revPBE+D3(BJ) run on Sn3C2Ge (P3m1), biaxial ε∥ = -2.4%, (0001) plane (remark: doubtful) finished: density of states within about 0.4 eV of the Fermi level = 0.205 states/eV per atom, energy relative to the unstrained cell = 12.35 meV/atom
DFT (PBEsol) run on Cu2CdSnO4 (P-3m1), biaxial ε∥ = -0.5%, (10-10) plane (remark: doubtful) finished: density of states within about 0.2 eV of the Fermi level = 0.421 states/eV per atom
rVV10 run on rhombohedral CrCl3, uniaxial [11-20] strain of -2.25% finished: volume = 22 Å³/atom; vs experiment: unstrained CrCl3 (P3212): volume 22.60 Å³/atom (diffraction)
PBE+D4 run on 4H-ZnS (P63mc), biaxial ε∥ = +1.6%, (10-10) plane finished: hole mass (harmonic mean over directions) = 0.430 m_e; vs experiment: unstrained ZnS (phase not stated): hole mass 0.59 m_e